2H-AlCuO2
functional: DFT-PBEsol
energy of formation: -2.11 eV/atom

Zn2H2O (I-4m2)
functional: QSGW
calculated band gap: 5.56 eV

CsCu5O3 (P-3m1)
functional: r2SCAN+U+rVV10
calculated band gap: 1.18 eV

La2BaO4 (R-3m), element: O, temperature: 1200, vacancies: 2
functional: PET-MAD corrected by r2SCAN+U, by classical dynamics
log10 of O's tracer diffusion coefficient (or its upper limit) at 1200 K with 2% of its sites empty, in dynamics under a potential corrected by DFT: -7.18 cm²/s
log ionic conductivity of O (or its upper limit) at 1200 K with 2% of its sites empty: -1.54 log₁₀ of S/cm
activation energy of O's diffusion with 2% of its sites empty, in dynamics under a potential corrected by DFT: 0.94 eV

Pd4Sb (121) (I4/m)
functional: DFT-r2SCAN
surface energy: 1.15 J/m2

Y2Ge3Cl (Cmcm)
functional: r2SCAN+rVV10
energy of formation: -1.15 eV/atom

Fe2AlB2 (Cmmm)
functional: DFT-r2SCAN
largest atomic moment: 1.56 μB
magnetisation: 0.77 T
size of the spin polarisation at Fermi level: 77 %
lead of parallel spins over the best other order: 14 meV per magnetic atom
observed: ordered moment = 1.22 μB (for Fe, 5 K, SQUID saturation magnetization per Fe atom), saturation moment per atom = 0.5 μB (orthorhombic AlFe2B2 type, powder, SQUID magnetometry)

K3Cs9B24O40Br4 (R3m)
functional: PBE0
calculated band gap with spin-orbit coupling: 6.95 eV
density: 3.62 g/cm³

Sc7In3S12 (Cm)
functional: r2SCAN+rVV10
net moment: 0.00 μB/atom

PtIr (P4/nmm)
functional: DFT-r2SCAN
density: 21.83 g/cm³
energy above competing phases: 12 meV/atom
cohesive energy: 6.36 eV/atom
states at Fermi level: 1.16 per eV per atom

TiFeO3 (P-1)
functional: r2SCAN+U
volume: 10.6 Å³/atom
observed: TiFeO3 (R-3): volume = 10.53 Å³/atom (diffraction)

Be5Sr4Na2Si5 (R3m)
functional: r2SCAN+rVV10
shear modulus: 37 GPa
Young's modulus: 86 GPa

BiNbTa2 (001) (P4/nmm)
functional: RPBE
adsorption energy of H by RPBE: 0.57 eV

Ca17CuMo5ReO36 (P1), (10-2) surface
functional: DFT-r2SCAN
remark: may be polar
surface energy: 0.93 J/m2

MoV6Se14 (0001) (P6_3/m)
functional: r2SCAN+D4
surface energy: 0.15 J/m2

Be4BPS4 (R3m)
functional: DFT-HSE06
calculated least direct gap: 4.37 eV

VK3S4 (Pnma)
functional: r2SCAN+rVV10
bulk modulus: 23 GPa

Na8HgTe4 (P4/mmm)
functional: r2SCAN+rVV10
volume: 30.2 Å³/atom

MgSc2C (P6_3/mmc)
functional: DFT-r2SCAN
net moment: 0.00 μB/atom

Sn2ZnMgAs4 (101) (I-4)
functional: r2SCAN+rVV10
surface energy: 0.77 J/m2

Zr2Hf4BeCl12 (P-1)
functional: r2SCANh
net moment: 0.00 μB/atom

Al8Ni7Sr (R3m)
functional: DFT-r2SCAN
density: 5.17 g/cm³
cohesive energy: 4.52 eV/atom
states at Fermi level: 0.48 per eV per atom

GaNiGe (0001) (R-3m)
functional: RPA, on RPBE's structures
adsorption energy of CO in the RPA: -0.28 eV

LiSr2Zn2GaN4 (P21/m), (101) surface, sites: 1
functional: the study of adsorption in the RPA (on RPBE's orbitals and r2SCAN's structures)
adsorption energy of H in the RPA: -0.47 eV